compound, space group, functional, remark, result, experimental value
gadolinium borate, "P2_1/c, monoclinic", r²SCAN+rVV10, -, magnetic moment 0.00 μB per atom, "GdBO3 (C2/c): saturation moment per atom = 1.32 μB (powder, 2 K, magnetisation saturated in 9 T)"
potassium chlorate(VII), "P6_222, hexagonal", DD-r²SCANH, -, excess of the least direct gap over the band gap by DD-r2SCANH 0.00 eV, -
KPd4S8, "P-1, triclinic", r2SCAN, -, density 3.46 g/cm³; energy above competing phases 75 meV/atom; cohesive energy 3.57 eV/atom; states at Fermi level 0.33 per eV per atom, -
lanthanum fluoride sulfide, "P4/nmm, tetragonal", PBE, -, calculated least direct gap 1.49 eV, band gap = 2.8 eV (optical absorption edge)
manganese phosphorus trisulfide, "C2/m, monoclinic", HSE06, -, calculated least direct gap 3.00 eV, band gap = 3.0 eV (monoclinic)
NiPoF6, R-3, r²SCAN+U, -, density 5.50 g/cm³; energy above competing phases 38 meV/atom, -
Hf5Pd14, P4/m, r2SCAN, -, calculated band gap 0.00 eV, -
SmMnCoSiC, C2/m, PBEsol, 4f levels left out, calculated band gap 0.00 eV, -